We ran vdW-DF-C09 on the InScO3(100) surface (C2/m, No. 12) (17.5 Å thick film) and found that its ionization energy is 6.09 eV.
We ran HSE06@PBE on BiInS3 (P21/m, No. 11) and found that its calculated smallest direct gap is 2.241 eV. Experimentally, BiInS3 (Pnma) has a band gap of 1.3 eV (film, 500 nm, optical absorption).
We ran PET-OMat-S (machine-learned potential) on a N_S center in CdMgSSe (Pmm2, No. 25) (1-in-8 replacement) and found that its substitution energy is 2.87 eV.
We ran DFT-PBE on the Sr2Pt2Cd(100) surface (Immm, No. 71) (9.1 Å thick film) and found that its work function is 2.93 eV.
When a B_N center in HfNbCN (R3m, No. 160) (1-in-7 replacement) is calculated with DFT (LDA), the density of states within about 0.4 eV of the Fermi level is 0.299 states/eV per atom.
When a C_N center (6-fold site) in LaTaN2O (Fmmm, No. 69) (1-in-12 replacement) is calculated with DFT-PBEsol, the substitution energy is 3.70 eV.
When WSSe (P-3m1, No. 164) is calculated with PBE+D3(BJ), the electron effective mass is 0.49 electron masses.
When the FeCoNi(100) surface (I4mm, No. 107) (6.1 Å thick film) is calculated with DFT-r2SCAN, the density of states within about 0.2 eV of the Fermi level is 0.774 states/eV per atom, the spin polarisation near the Fermi level is -64.69 % and the largest spin moment on one atom is 3.086 μB.
When the rock-salt CaTe(001) surface (9.4 Å thick film) is calculated with PBEsol+D3(BJ), the ionization energy is 4.64 eV.
When the NbC(11-20) surface (P63/mmc, No. 194) (4.7 Å thick film) is calculated with DFT-PBEsol, the work function is 4.10 eV. In the lab, NbC (Fm-3m) shows a work function of 4.02 eV (298 K).
When Se substituting for Sb (site 4 of 6) in InGaAlSb3 (Pmm2) (1 in 12) is calculated with DFT-PBEsol, the lattice constant a is 4.430 Å, the lattice constant b is 4.450 Å, the lattice constant c is 18.56 Å, the mean distance from the doped site to its 4 nearest neighbours is 2.592 Å and the change in volume per atom is -0.874 %.
We ran HSE06@PBE on a two-dimensional structure of Sb2Ge3O9 (P63/m, No. 176) (1 monolayer) and found that its calculated band gap is 5.60 eV.
We ran rev-vdW-DF2 on a sheet of PbSnO2 (P4mm) (3 layers) (remark: doubtful) and found that its ionization energy is 5.60 eV.
We ran DFT-PBE on the fluorite CdF2(111) surface (Fm-3m, No. 225) (9.5 Å thick film) and found that its surface energy is 0.32 J/m².
We ran DFT-r2SCAN on the (10-11) surface of lonsdaleite (C) (P63/mmc) (8.7 Å film, hydrogen-capped) and found that its ionization energy is 3.31 eV.
We ran DFT-r2SCAN on the NiGe(010) surface (Pmmn, No. 59) (5.0 Å thick film) and found that its density of states within about 0.2 eV of the Fermi level is 0.406 states/eV per atom.
When a V_Pb^0 center in tetragonal PbTiO3 (P4mm, No. 99) ((001) biaxial strain ε = +2%, 40-atom cell, relative to the pure elements) is calculated with PET-OMat-S (machine-learned potential) (remark: doubtful: it relaxed to a cell whose proportions differ from the given one's by over 8%), the formation energy is 4.10 eV.
When the (100) surface of Ti3MoN2 (Imm2) (6.2 Å film) is calculated with DFT-PBEsol, the work function is 3.70 eV.
When a Sb_Cr^0 center in CuAl2-type CrSb2 (24-atom host supercell, Cr-rich regime) is calculated with PET-OMat-S (machine-learned potential), the formation energy is 1.91 eV.
When a neutral N vacancy (next to 3 Hf and 3 Nb) in Hf3ZrNb4N8 (P-6m2) (32-atom cell) is calculated with DFT-r2SCAN, the mean outward shift of the defect site's first shell of neighbours is 0.004 Å and the largest shift of a host atom is 0.049 Å.
We ran DFT (LDA) on Sn2GeSi5 (Pm, No. 6) (remark: doubtful: the gap is so narrow that the bands may be inverted) and found that its electron effective mass is 0.33 electron masses.
When a V_Al^0 center (14-fold site) in IrCo2Ni3Al6 (I4/mmm, No. 139) (24-atom supercell) is calculated with RPBE (remark: doubtful), the net spin moment of the cell is 2.716 μB and the largest spin moment on one atom is 0.639 μB.
We ran optB86b-vdW on ZrGeSb (P4/nmm, No. 129) (remark: doubtful: it includes the strain energy of another functional's geometry) and found that its formation energy is -0.64 eV per atom.
We ran PET-OMat-S (machine-learned potential) on Ni2CuAl (Pmm2, No. 25) (remark: without LO-TO splitting) and found that its highest zone-center phonon is 316 cm⁻¹.
We ran DFT (LDA) on HgIrO3 (Cmcm, No. 63) (remark: doubtful: it includes the strain energy of another functional's geometry) and found that its formation energy is -0.74 eV per atom.
We ran PBEsol0 on an Ag_Sn center in SnGeO4 (P-421m, No. 113) (1-in-4 replacement) and found that its calculated gap between filled and empty levels is 0.000 eV.
When NbS2Cl2 (C2/m) is calculated with DFT-PBE, the calculated smallest direct gap is 1.344 eV.
We ran DFT (LDA) on the zircon-type ScAsO4(110) surface (I41/amd, No. 141) (9.7 Å thick film) and found that its electron affinity is 5.07 eV.
We ran MACE-MPA-0 (machine-learned potential) on the Mg4ZnO5(110) surface (C2/m, No. 12) (5.6 Å thick film) and found that its surface energy is 2.11 J/m².
We ran DFT-r2SCAN on a Ti_Hf^0 center in HfTiN (Cmmm, No. 65) (pure-element reservoirs, 24-atom supercell) and found that its formation energy is 0.11 eV.
We ran DFT-PBE on Pt8Si3Ge (P4/mmm, No. 123) and found that its bulk modulus is 198 GPa.
When SnSiO4 (Cmmm, No. 65) is calculated with DFT-PBEsol (remark: doubtful: it includes the strain energy of another functional's geometry), the formation energy is -2.16 eV per atom.